Benchmark for Ce2NCl3 (Ibam)

Volume
- calculated, r2SCAN+U: 24.08 Å³/atom
- calculated, DFT (r2SCAN): 23.97 Å³/atom
- expt.: 23.98 Å³/atom (293 K, diffraction)